Calculated properties

Compound  Symmetry  Case  Method  Remark  Volume per atom [A^3/atom]  expt.
SnCdAg2STe3  Cm  ε_[010] = -1%, uniaxial  PET-OMat-S (machine-learned potential)  -  32.1  -
Mg2In  I4/mmm  -  optB88-vdW  -  24.2  -
ThO2  Fm-3m  at 3 GPa  r2SCAN  -  14.4  ThO2 (Fm-3m) at ambient pressure: volume 14.63 Å³/atom (diffraction)
BiYRb2S4  P2/m  at 4 GPa  r2SCAN  -  26.1  -
spinel TiS2  -  -  LDA  -  17.8  TiS2 (C2/m): volume 39.12 Å³/atom (diffraction)
Nb2Ta2CN  P3m1  (0001) in-plane biaxial strain of +2%  PBEsol  -  13.9  -
PtPdFr2H4  Amm2  -  HISS  -  23.2  -
AuPd7  Fm-3m  -  mBEEF  -  15.0  -
Pb5Sn3O12  P1  (001) in-plane biaxial strain of -0.5%  MACE-MPA-0 (machine-learned potential)  -  15.5  -
BaO  F-43m  -  PET-OMAD-S (machine-learned potential)  -  25.7  -
SnGe3  P3m1  -3% uniaxial strain along [11-20]  LDA  -  24.6  -
CsH2I  Pmmn  (001) in-plane biaxial strain of +1.6%  WC  -  30.5  -
ordered AlP0.2Sb0.8  R3m  -  r2SCAN  -  27.6  -
Sn2GeSi5  P-42m  -  LDA  -  23.4  -
Bi3S3O2  I4/mmm  ε_[100] = +1.5%, uniaxial  PET-OMAD-S+D3(BJ) (machine-learned potential)  -  19.7  unstrained Bi3S3O2 (I4/mmm): volume 20.31 Å³/atom (diffraction)
Ag3Au4  I4/mmm  -  r2SCAN  -  17.4  -
YKO2  P6_3/mmc  -  r2SCAN  -  16.0  -
CuRu5MoW  Amm2  -  r²SCAN+SOC  -  13.8  -
MgSe  R3m  ε_[1-100] = +0.8%, uniaxial  PET-MAD-S 1.6+D3(BJ) (machine-learned potential)  -  26.0  -
Mo3Nb  Fm-3m  -  HSE06  -  15.9  -
Cr2CaAs2  P-3m1  -  PBEsol  not the ground state  20.0  -
Al2GaAs3  I-4m2  -  r2SCAN  -  22.8  -
Co7Ag  P4/mmm  -  EAM (force field)  -  12.0  -
Ba4AsSe2F  P2/m  -  PBEsol  -  33.1  -